| Formula | Space group | System | experimental value | Theory | Volume per atom [Å^3/atom] |
|---|---|---|---|---|---|
| trigonal Ta$_{2}$SrPb$_{3}$S$_{9}$ | P$\bar{3}$m1 | - | - | MACE-MPA-0 (machine-learned potential) | 28.1 |
| orthorhombic Mn$_{23}$B$_{2}$C$_{4}$ | Imm2 | - | - | PBE | 9.7 |
| trigonal PtCo$_{2}$PdGe$_{2}$ | P3m1 | - | - | HSE06 | 13.5 |
| monoclinic GaAlNa$_{2}$Te$_{4}$ | Pc | - | - | GAM | 36.6 |
| hexagonal Ni$_{3}$W$_{4}$ | P6/mmm | - | - | r2SCAN+rVV10 | 13.3 |
| Cd4SSe3 | Amm2 | - | - | PBEsol | 27.4 |
| monoclinic NiPtZr$_{2}$Si$_{4}$ | Pm | - | - | PBEsol | 15.5 |
| rhombohedral rubidium oxide | R$\bar{3}$m | - | Rb2O (Fm-3m): volume 25.52 Å³/atom (diffraction) | PBEsol | 31.6 |
| monoclinic C$_{3}$H$_{6}$N$_{8}$O | P2$_{1}$/c | - | volume 9.62 Å³/atom (116 K, diffraction) | r2SCAN+rVV10 | 9.2 |
| orthorhombic NiPtCoFe | Pmmm | uniaxial strain ε = +1.5% along [010] | - | PBEsol | 12.0 |
| tetragonal FeW$_{2}$B$_{2}$ | P4/mbm | - | - | OFR2 | 10.4 |
| rhombohedral HgEu | R$\bar{3}$m | - | HgEu (Pm-3m): volume 29.21 Å³/atom (diffraction) | r²SCAN | 32.8 |